Calculated properties

DFT (PBEsol) run on W2GaLiO8 [No. 13], strained +4.5% in shear between [001] and [010] finished: theoretical smallest direct gap = 3.217 eV
HSE06@PBE run on MoSTe, free-standing 2D crystal finished: theoretical smallest direct gap = 2.032 eV
HSE06@PBE run on 1T-hafnium(IV) selenide [No. 164], -1.5% biaxial strain parallel to (0001), zero out-of-plane strain finished: theoretical smallest direct gap = 2.033 eV [expt.: unstrained HfSe2 (1T, P-3m1): smallest direct gap 2.02 eV (reflectivity)]
HSE06@PBE run on Ge2NBr, free-standing 2D crystal, fixed Ge2NI cell finished: theoretical smallest direct gap = 1.830 eV
PBEsol0 run on cubic perovskite rubidium triiodoplumbate, fixed CsPbI3 cell finished: theoretical smallest direct gap = 2.486 eV
DFT (LDA) run on ordered LuGa0.5Al0.5O3 [No. 8] finished: theoretical smallest direct gap = 3.156 eV
PBE0@PBE run on TlTeCl, free-standing 2D crystal finished: theoretical smallest direct gap = 2.341 eV
DFT (r2SCAN) run on SnZrBa2O6 [No. 123], +2.4% biaxial strain parallel to (001), zero out-of-plane strain finished: theoretical smallest direct gap = 2.587 eV [expt.: unstrained BaZr0.5Sn0.5O3 (alloy, Pm-3m): band gap 4.2 eV (UV-vis diffuse reflectance at room temperature)]